DFT results

With GGA-PBE, we obtain for Pb2FeI6 in Fm-3m a cell volume per atom of 35.1 Å³/atom.
Calculations on SnC in P63mc with GGA-PBEsol yield a cell volume per atom of 15.9 Å³/atom.
Calculations on NbTi5C2N2 in C2 with PET-OMat-S (machine-learned potential) yield a cell volume per atom of 11.9 Å³/atom.
As measured, AlAs (F-43m) has a volume of 22.67 Å³/atom (diffraction). Calculations on zinc-blende AlAs with MS2 yield a cell volume per atom of 23.0 Å³/atom.
With r2SCAN meta-GGA, we obtain for WMo3 in C2/m (-1.5% biaxial strain in the (010) plane) a cell volume per atom of 15.5 Å³/atom.
With AM05, we obtain for TiMoN2 in P63/mmc a cell volume per atom of 9.6 Å³/atom.
Calculations on Cd2ZnS2Se in Imm2 (uniaxial strain ε = +3% along [100]) with PET-OMat-S (machine-learned potential) yield a cell volume per atom of 25.5 Å³/atom.
Experiment gives YPtSb (F-43m) a volume of 23.05 Å³/atom (diffraction). Calculations on YPtSb in F-43m with PET-OMat-S (machine-learned potential) yield a cell volume per atom of 24.1 Å³/atom.
As measured, SiO2 (P3121) has a volume of 12.56 Å³/atom (diffraction). Calculations on SiO2 in Pna21 with non-SCC DFTB (tight binding) yield a cell volume per atom of 13.9 Å³/atom.
Calculations on Au7In3Sn2Bi3 in P3m1 ((0001) in-plane biaxial strain of -1.5%) with GGA-PBE yield a cell volume per atom of 25.3 Å³/atom.
With GGA-PBE, we obtain for Au2ZnIn in P-6m2 (pressurized to 0.5 GPa) a cell volume per atom of 20.8 Å³/atom.
Calculations on YScTa2O8 in I-4 with GGA-PBE yield a cell volume per atom of 11.9 Å³/atom.
With PBE+D3(BJ), we obtain for Ta2WS6 in Cm ((001) in-plane biaxial strain of -2%) a cell volume per atom of 17.5 Å³/atom.
Calculations on AuNiSe2 in Amm2 (pressurized to 6 GPa) with LAK (remark: doubtful: it relaxed to a cell whose proportions differ from the given one's by over 8%) yield a cell volume per atom of 21.0 Å³/atom.
Calculations on Fe3Co2Pd in P-3m1 with GGA-PBEsol yield a cell volume per atom of 11.9 Å³/atom.
With PET-OMat-S (machine-learned potential), we obtain for FePdNi6 in P4/mmm ((001) in-plane biaxial strain of +3%) a cell volume per atom of 11.8 Å³/atom.
Calculations on MgLa2BiO6 in R-3 with MACE-MPA-0 (machine-learned potential) yield a cell volume per atom of 14.5 Å³/atom.
Calculations on WZrS4 in P-6m2 with GFN1-xTB (tight binding) (remark: doubtful: it relaxed to a cell whose proportions differ from the given one's by over 8%) yield a cell volume per atom of 19.0 Å³/atom.
With AM05, we obtain for Rb2HgF4 in I4/mmm (at 0.5 GPa) a cell volume per atom of 20.0 Å³/atom.
With GGA-PBEsol, we obtain for TaWMo2N4 in P3m1 (uniaxial strain ε = -0.5% along [0001]) a cell volume per atom of 10.0 Å³/atom.
With PET-OMat-S (machine-learned potential), we obtain for Fe2PdPt3Ni2 in Pmmm a cell volume per atom of 13.1 Å³/atom.
Calculations on Ge3Si3N8 in Pm with PET-MAD-S 1.6 (machine-learned potential) yield a cell volume per atom of 11.3 Å³/atom.
Calculations on GaAlN2 in P3m1 with PBEsol+D3 yield a cell volume per atom of 10.9 Å³/atom.
Calculations on Hf3Zr3O2 in C2 ((001) in-plane biaxial strain of +1%) with SevenNet-l3i5 (machine-learned potential) yield a cell volume per atom of 18.1 Å³/atom.